Calculated properties

PBE predicts that a neutral indium antisite on the aluminum site (site 1 of 2) in In2AlN3 (space group P3m1) (calculated in a cell of 36 atoms) has a mean outward shift of the defect site's first shell of neighbours of 0.221 Å and a largest shift of a host atom of 0.226 Å.

LDA predicts that zinc-blende AlP (space group F-43m) has a mean electron mass of 0.32 m_e.

PBEsol predicts that rutile cobaltous fluoride(100) (d_slab = 9.2 Å) has a surface energy of 0.67 J/m2.

r2SCAN gives a neutral Co vacancy in C15 TiCo2 (space group Fd-3m) (24-atom cell) a mean outward shift of the defect site's first shell of neighbours of -0.109 Å and a largest shift of a host atom of 0.119 Å.

PBEsol gives a neutral Te vacancy in InAlCTe (space group R3m) (28-atom cell) a mean outward shift of the defect site's first shell of neighbours of -0.171 Å and a largest shift of a host atom of 0.370 Å.

PBEsol predicts that ordered NbAs0.5P0.5(010) (space group Pc) (d_slab = 4.8 Å) has a surface energy of 1.97 J/m2.

r2SCAN+D3(BJ) gives a freestanding sheet of Pb3SnI8 (space group P2/m) (1-layer) an ionization energy of 6.19 eV.

vdW-DF2 predicts that scheelite-type lutetium vanadate(001) (space group I41/a) (d_slab = 8.2 Å) has an electron affinity of 5.10 eV.

PET-MAD-S 1.6 (machine-learned potential) gives magnesium metagermanate ilmenite(0001) (d_slab = 4.6 Å) a surface energy of 1.14 J/m2.

PBE gives Cd3MgZn4S5Se3 (space group Cm) a volume of 23.9 Å³/atom.

PBE gives the (010) surface of Ni2GeSi (space group P21/m) (5.1 Å film) a mean distance to the nearest neighbour of 2.283 Å, a distance between the film's outermost nuclei of 3.464 Å and a shortest distance between two atoms of 2.253 Å.

PBE+D3(BJ) predicts that InGa2AsSb2 (space group P3m1) has a calculated band gap of 0.00 eV.

HSE06@PBE predicts that a freestanding sheet of ordered CdI1.5Cl0.5 (space group R-3m) (2 monolayers) has a calculated band gap of 2.96 eV.

PBEsol gives a neutral Nb-on-Pd antisite (site 2 of 2) in D022 NbPd3 (space group I4/mmm) (36-atom cell) a mean outward shift of the defect site's first shell of neighbours of 0.014 Å and a largest shift of a host atom of 0.080 Å.

PBE gives ordered Cd0.5Zn0.5S0.5Se0.5(11-20) (space group R3m) (d_slab = 6.1 Å) an ionization energy of 5.81 eV.

rigid-ion Morse (force field) gives Mg2TiSiO6 (space group R3) a volume of 9.9 Å³/atom.

LDA gives the (11-20) surface of MgZnSe2 (space group R3m) (6.1 Å film) an ionization energy of 5.90 eV.

revPBE gives the (110) surface of anatase-type ZrO2 (space group I41/amd) (7.1 Å film) an ionization energy of 5.77 eV.

PBEsol predicts that a neutral Se-on-S antisite in Zn4TeSe2S (space group P-42m) (32-atom cell) has a mean outward shift of the defect site's first shell of neighbours of 0.096 Å and a largest shift of a host atom of 0.096 Å.

HSEsol gives CuPt-ordered In0.5Ga0.5As(11-20) (d_slab = 10.6 Å) a calculated band gap of 1.27 eV. Experimentally, bulk In0.5Ga0.5As (alloy, F-43m) has a band gap of 0.81 eV.

LDA gives ordered PbS0.8Se0.2(010) (space group Immm) (d_slab = 11.9 Å) (remark: doubtful: it includes the strain energy of another functional's geometry) a surface energy of 0.30 J/m2.

PBE gives NiRu(11-20) (space group R-3m) (d_slab = 6.6 Å) a surface energy of 2.49 J/m2.

HSE06@PBE predicts that wurtzite zinc monoxide(10-10) (space group P63mc) (d_slab = 5.6 Å) has an electron affinity of 4.37 eV. As measured, the (10-10) surface of ZnO (P63mc) has an electron affinity of 4.6 eV ((10-10) face).

PBEsol predicts that Ni4AgCuSn2 (space group P4/mmm) has a density of states within about 0.4 eV of the Fermi level of 0.546 states/eV per atom.

PBE0 gives a tungsten-for-molybdenum substitution in 2H-moly disulfide (space group P63/mmc) (doped at 1 in 8, biaxially strained by +1.5% in the (0001) plane) a calculated widest gap near the Fermi level of 2.012 eV and a calculated gap between filled and empty levels of 2.012 eV.

PBE predicts that B27 iron monoboride(001) (d_slab = 6.0 Å) has a work function of 4.67 eV. Experimentally, FeB (Pnma) has a work function of 3.6 eV.

SevenNet-0 (machine-learned potential) predicts that GeSi2(100) (space group C2/m) (d_slab = 11.8 Å, hydrogen termination) has a surface energy relative to the bulk and H2 molecules of 0.130 J/m².

PBE predicts that a gallium-for-aluminum substitution in alpha-aluminum(III) oxide (space group R-3c) (substituted fraction x = 1/16) has a substitution energy of 3.16 eV.

r2SCAN+D3(BJ) gives an antimony-for-selenium substitution in TiSnS3Se (space group P3m1) (substituted fraction x = 1/4) a lattice constant a of 3.568 Å, a lattice constant c of 12.20 Å, a mean distance from the doped site to its 3 nearest neighbours of 2.877 Å and a change in volume per atom of 1.680 %.

PBEsol gives a neutral missing platinum atom (site 2 of 3) in IrPt7 (space group Cmmm) (calculated in a cell of 32 atoms) a mean outward shift of the defect site's first shell of neighbours of -0.053 Å and a largest shift of a host atom of 0.098 Å.

MACE-MPA-0 (machine-learned potential) predicts that the (11-20) surface of KSbO3 (space group R-3) (8.2 Å film) has a surface energy of 0.59 J/m2.

PBEsol predicts that a neutral Y-on-Ta antisite in M'-YTaO4 (space group P2/c) (24-atom cell) has a net spin moment of the cell of 2 μB and a largest spin moment on one atom of 0.410 μB.